First-principles data

Calculations on Ba2N6BrCl [Pm] with RS-DDH yield a 50th-percentile optical transition energy of 10.50 eV.
With AM05, we obtain for the (100) facet of Pb4GeTe5 [I4] (15.0 Å slab) an EA of 3.57 eV.
Calculations on Sn5Si3Ge2 [Cm] with HSEsol (remark: doubtful: it includes the strain energy of another functional's geometry) yield a mixing enthalpy with respect to Cm SnGe and Cm SnSi of 7.268 meV/atom.
With DFT (r2SCAN), we obtain for At_i^0 in RaCoO6At [P312] (simulation box of 27 atoms) a max. displacement of host atoms of 0.362 Å.
With hybrid DFT (HSE06), we obtain for the (010) facet of CdSiN2 [Pna2_1] (6.7 Å slab) an E_vac − E_VBM of 6.20 eV.
Calculations on Rb2SSe2 [Cmc2_1] with DFT (r2SCAN) yield a reciprocal of the direction-averaged inverse hole effective mass of 2.824 m₀, a Voigt–Reuss–Hill shear modulus of 7.54 GPa, a Hill Young's modulus EH of 19.22 GPa, a νH of 0.274, a longitudinal sound speed in the polycrystalline material of 2.619 km/s and a speed of sound (shear waves, polycrystal) of 1.462 km/s.
With DSH, we obtain for Pt_W in Ba2WO5 [Pnma] (1 of 4 replaced) a calculated width of the largest electronic gap close to EF of 1.823 eV, a calculated energy separation between the highest filled and lowest empty states of 0.888 eV, a cell spin magnetic moment of 2 μ_B and a largest on-site spin moment of 0.644 μ_B. In the lab, undoped Ba2WO5 (Pnma) shows a band gap of 3.9 eV (powder, UV-vis diffuse reflectance).
With hybrid DFT (HSE06), we obtain for the (010) facet of Ag2GeSTe2 [Cmc2_1] (10.9 Å slab) a calculated energy gap of 1.20 eV.